Simulation summary

Experimentally, Ga4As3P (alloy, F-43m) has a band gap of 1.72 eV (film, photoluminescence). Within GW (G0W0@r²SCAN), cubic Ga4As3P (P-43m, cubic) (start: r²SCAN) is found to have a calculated band gap of 1.80 eV.

Experiment gives InSb (F-43m) a formation enthalpy of -30.5 kJ/mol (298.15 K). InSb was studied in r²SCAN+rVV10, where its enthalpy of formation equals -0.20 eV per atom.

orthorhombic EuH2 (Pnma, orthorhombic) (valence: 2) was studied in DFT (PBEsol), where its Hubbard U of the 4f shell from constrained-occupation DFT equals 6.00 eV.

Experimentally, MnLiPO4 (Pnma) has a density of 3.5 g/cm³ (lithiophilite). Within r2SCAN meta-GGA, lithiophilite (MnLiPO4) is found to have a theoretical density of 3.48 g/cm³ and an atomization energy per atom of 5.23 eV per atom.

Within r²SCAN+rVV10, orthorhombic POCl2F (Pnma, orthorhombic) is found to have a signed distance to the hull of all other phases (positive above) of 22 meV atom⁻¹.

CaLaNiFeO6 (Pc) was studied in r2SCAN meta-GGA, where its calculated smallest direct gap equals 0.71 eV.

Pb3Bi (Pm-3m) (mu star: 0.09) was studied in anisotropic Eliashberg theory in PBEsol with spin-orbit coupling, where its superconducting temperature by anisotropic Eliashberg theory with spin-orbit coupling equals 9.0 K.

orthorhombic MnLiSiO4 (P212121, orthorhombic) (element: Li) was studied in PBEsol with each end's own U and V, where its average open-circuit voltage (OCV) for full lithium removal at the PBEsol+U+V level equals 5.05 V.

Experiment gives EuO (Fm-3m) an ordered moment of 6.9 μB (rock salt, for Eu) and a saturation magnetisation of 2.4 T (NaCl type, approximate). rock salt EuO was studied in r2SCAN meta-GGA, where its maximum on-site magnetic moment equals 6.65 μ_B, its magnetic polarization J equals 2.53 T, its modulus of the electron spin polarization P(EF) equals 84 % and its energy gain of the FM state over the most stable alternative spin configuration equals 22 meV per magnetic atom.

Within r2SCAN meta-GGA, MgO is found to have a magnetization M of 0.00 μ_B/atom.

rhombohedral perovskite CsGeBr3 (kelvin: 350) was studied in dynamics in feram, where its Curie temperature from feram simulations equals 475 K and its polarization from feram effective-Hamiltonian MD at 350 K equals 26.8 μC cm⁻².

Within G0W0@HSE06, with HSE06's spin-orbit coupling, cubic BiNa2K (Fm-3m, cubic) is found to have a one-shot GW inversion energy including SOC (negative for inverted band order) of 0.34 eV and a one-shot GW bandgap at the same k-point, neglecting spin-orbit interaction of 0.95 eV.

cubic ZnMg3O4 (Pm-3m, cubic) (density: 18, kelvin: 300, masses: electron 0.3 hole 6.54) was studied in py-sc-fermi, where its log10 of the free hole concentration in cm⁻³ at 300 K equals 16.6.

In the lab, ZnO (P63mc) shows a refractive index of 2.01 (average index). Within Independent particles on r²SCAN's bands, ZnO (gap: 4.59, wavelength: 222) is found to have an optical absorption edge taken at α = 1 μm⁻¹ of 4.59 eV and a n(0) (IPA) of 1.80.

cubic VSrO3 (Pm-3m, cubic) was studied in r2SCAN meta-GGA, where its maximum on-site magnetic moment equals 0.82 μ_B, its magnetic polarization J equals 0.21 T, its modulus of the electron spin polarization P(EF) equals 99 % and its energy gain of the FM state over the most stable alternative spin configuration equals 4 meV per magnetic atom.

Experiment gives EuS (Fm-3m) a Curie-Weiss temperature of 19 K. rock-salt EuS (Fm-3m) was studied in r2SCAN meta-GGA, where its coupling of the nearest spins in r2SCAN (positive if ferromagnetic) equals 3.74 meV, its sum of one spin's couplings in r2SCAN equals 51.3 meV and its Curie-Weiss temperature in r2SCAN equals 255 K.

Within dynamics in feram, tetragonal perovskite TiBaO3 (kelvin: 425) is found to have a Curie temperature from feram simulations of 354 K and a polarization from feram effective-Hamiltonian MD at 425 K of 0.0 μC cm⁻².

Experimentally, RbGeCl3 (P21/m) has a volume of 30.86 Å³/atom (diffraction). rhombohedral RbGeCl3 (R3m, rhombohedral) was studied in r2SCAN meta-GGA, where its volume equals 32.0 Å3/atom.

trigonal Eu2H2O (P-3m1, trigonal) was studied in r2SCAN meta-GGA, where its theoretical density equals 7.27 g/cm³, its atomization energy per atom equals 3.96 eV per atom and its total density of states (TDOS) at EF equals 0.515 per eV per atom.

Experimentally, PdKF3 (orthorhombic, GdFeO3 type, Pnma) has a density of 4.4 g/cm³ (calculated from X-ray cell). Within r2SCAN meta-GGA, cubic PdKF3 (Pm-3m, cubic) is found to have a theoretical density of 4.34 g/cm³, a signed distance to the hull of all other phases (positive above) of -20 meV atom⁻¹ and an atomization energy per atom of 3.64 eV per atom.

Within DFT (PBEsol), beta-Sn (mu star: 0.09) is found to have an ω_log of 7.7 meV.

InAs was studied in an eight-band fit to HSE06 with spin-orbit coupling, where its effective Kane energy in the fit to HSE06's bands equals 17.60 eV, its mass of the lowest empty band at Γ in the fit to HSE06's bands equals 0.021 m₀ and its heavy holes' mass along [100] in the fit to HSE06's bands equals 0.36 m₀.

perovskite NiKF3 was studied in Exact exchange alone, on PBE+U's orbitals, where its EXX-only nearest-neighbour exchange constant (J > 0 antiferromagnetic) equals -8.1 meV.

Within r2SCAN meta-GGA, cubic GaIn3P4 (P-43m, cubic) is found to have a volume of 24.3 Å3/atom.

Measurements on EuLiH3 (Pm-3m) find a volume of 10.87 Å³/atom (diffraction). perovskite EuLiH3 (U: 6.1) was studied in r²SCAN+U, where its volume (r²SCAN+U) equals 10.60 Å3/atom, its r2SCAN+U nearest-neighbour exchange constant (J > 0 ferromagnetic) equals 2.41 meV, its effective exchange parameter Σj J0j from r2SCAN+U equals 16.1 meV and its Weiss temperature calculated with r2SCAN+U equals 80 K.

Within r2SCAN meta-GGA, cubic MoKO3 (Pm-3m, cubic) is found to have a volume of 12.0 Å3/atom.

tetragonal Al3GaN4 (I-42m, tetragonal) was studied in r2SCAN meta-GGA, where its lightest principal electron mass equals 0.40 m_0, its largest principal value of the conduction-band effective mass tensor equals 0.40 m_0, its electron density-of-states effective mass equals 0.80 m_0, its vertical energy gap from the conduction band edge to the next band up equals 0.00 eV, its minimum energy separation to the next conduction band for states near the CBM equals 0.00 eV and its hole effective mass in the lightest direction equals 1.29 m_0.

In experiments on Ga2O3 (C2/m), the band gap is 4.6 eV (β). Within r2SCAN meta-GGA, β-Ga2O3 (C2/m) is found to have a calculated band gap of 3.02 eV.

La2MnPdO6 (P21/c) was studied in r2SCAN meta-GGA, where its enthalpy of formation equals -2.60 eV per atom.

AlN (F-43m) (density: 18, kelvin: 300, masses: electron 0.8 hole 8.53) was studied in py-sc-fermi, where its log10 of the free electron concentration in cm⁻³ at 300 K equals 17.7.

Within r²SCAN, fitted with further neighbours, rhombohedral MnNiLa2O6 is found to have a coupling between nearest neighbours by a fit to many orders (positive if antiferromagnetic) of -12.22 meV.

orthorhombic FeLiPO4 (Pnma, orthorhombic) (element: Li) was studied in PBEsol, with no atom moved, where its mean voltage for removing all the Li, by plain PBEsol equals 2.68 V.